Calculated properties

- Sn3SO6, sheet, on the lattice of Pb3SO6: LDA hole mass (harmonic mean over directions) 1.085 m_e
- BiPtY (space group F-43m), ε_[111] = -2%, uniaxial: PET-MAD-S 1.6+D3(BJ) (machine-learned potential) energy relative to the unstrained cell 3.144 meV/atom, uniaxial stress, positive in tension -2.050 GPa
- Mo3Si5C8 (space group P3m1), +2% biaxial strain in the (10-10) plane, other dimensions held: r2SCAN density of states within about 0.4 eV of the Fermi level 0.386 states/eV per atom, energy relative to the unstrained cell 14.65 meV/atom, mean in-plane stress, positive in tension 9.942 GPa
- ZrO2 (space group P42/nmc): HSE06 calculated band gap 5.7 eV [lab value: band gap = 5.8 eV (tetragonal)]
- RhNb (space group P4/mmm): r2SCAN energy of formation -0.5 eV per atom
- Ti2SrCaO6 (space group Amm2): PBEsol hole mass (harmonic mean over directions) 1.216 m_e
- Al2In2ScYN6 (space group P3m1), ε_[0001] = +0.5%, uniaxial: PBEsol mean electron mass 0.51 electron masses
- FeCuOS (space group P4/nmm): rev-vdW-DF2 net moment 1.0 μB per atom
- WAl (space group Imma): revPBE calculated band gap 0.0 eV
- Y2VAs2O2 (space group P-6m2), at 2.5 GPa: HSE06 calculated band gap 0.0 eV
- HgCdTe2 (space group P3m1), -1% (0001) biaxial strain: PBEsol lowest optical phonon at the zone centre (negative if imaginary) 22.06 cm⁻¹
- Fe2YLaO6 (space group P4/mmm): TPSS calculated band gap 0.0 eV
- LuYO3 (space group P3m1), ε = +2.4% along [0001], all other strain components zero: PBEsol calculated band gap 4.2 eV
- Ba2SiN2Cl2 (space group C2/m): PBE density 3.555 g/cm³, mean distance to the nearest neighbour 2.385 Å, lattice constant a 11.09 Å, lattice constant b 4.519 Å, lattice constant c 7.638 Å, β of the conventional cell 101.4 °
- CoRuSi2 (space group P21): vdW-DF-cx net moment 0.2 μB per atom
- hcp Pd: r2SCAN volume 15 Å³ per atom [lab value: Pd (Fm-3m): volume = 14.75 Å³/atom (diffraction)]
- CrW3NbN5 (space group P3m1): PW91 volume 10 Å³ per atom
- rocksalt NbC, at a pressure of 4.5 GPa: MEAM (force field) volume 12 Å³ per atom [lab value: NbC (Fm-3m) at ambient pressure: volume = 11.16 Å³/atom (diffraction)]
- ScMgKH6 (space group P-6m2): PBEsol mean electron mass 0.56 electron masses
- MgFBr (space group P63/mmc), ε_[1-100] = +1.2%, uniaxial: r2SCAN lattice constant a 4.649 Å, lattice constant c 7.444 Å, density 2.970 g/cm³, mean distance to the nearest neighbour 2.128 Å, shortest distance from Mg to its first shell of neighbours 1.861 Å, longest distance from Mg to its first shell of neighbours 1.861 Å
- Hg6CdSe3Te4 (space group R3m): PET-OMat-S (machine-learned potential) volume 34 Å³ per atom
- alpha-TeVO4: PBE shortest distance from V to its first shell of neighbours 1.720 Å, longest distance from V to its first shell of neighbours 2.086 Å
- AlGaP2 (space group Pmc21), shear strain of +1.12% between the [010] and [001] directions: GLLB-SC mean electron mass 0.32 electron masses
- LaPtSb (space group F-43m): PBEsol density 9.787 g/cm³, mean distance to the nearest neighbour 2.928 Å, lattice constant a 6.763 Å, mean distance from the La site to its 4 nearest neighbours 2.928 Å
- CoAl3N (space group R3m): PBE density 3.913 g/cm³, mean distance to the nearest neighbour 1.901 Å, lattice constant a 5.634 Å, lattice constant c 7.126 Å, mean distance from the Al site to its first shell of neighbours 1.891 Å
- Y2O2Te (space group I4/mmm), -1% (001) biaxial strain: GW (G0W0@PBE) calculated smallest direct gap 3.393 eV
- epsilon-FeSi (space group P213), +0.5% (111) biaxial strain: MACE-MPA-0 (machine-learned potential) energy relative to the unstrained cell 0.638 meV/atom, mean in-plane stress, positive in tension 1.906 GPa
- TiZrSn2O6 (space group I4mm): PBEsol density 5.847 g/cm³, mean distance to the nearest neighbour 1.996 Å, lattice constant a 5.548 Å, lattice constant c 8.720 Å
- NbV (space group Cmmm), +0.75% shear strain between [100] and [001]: MACE-MPA-0 (machine-learned potential) energy relative to the unstrained cell 0.013 meV/atom, shear stress 0.035 GPa
- TaW6 (space group Fmmm): PBE volume 16 Å³ per atom
- Nb2TaC3 (space group P-3m1): PET-MAD-S 1.6 (machine-learned potential) elastic constant C44 184.0 GPa, Poisson's ratio (Hill average) 0.269, longitudinal speed of sound in a polycrystal 6.447 km/s, transverse speed of sound in a polycrystal 3.625 km/s, elastic Debye temperature 535.6 K
- Ni2PdCo (space group R3m): MACE-MPA-0 (machine-learned potential) energy of formation 0.1 eV per atom